DFT results

compound	symmetry	functional	volume [Å³ per atom]	expt.
LuScCl₃	C2/m	HSEsol	27.2	-
FeCrO4	I-4	r2SCAN meta-GGA	19.4	-
Y₂Mn₆O₉	P3̄1m	r2SCAN+U	12.4	-
AuPS4	C2/c	r2SCAN meta-GGA	28.4	AuPS4 (P-1): volume 26.50 Å³/atom (diffraction)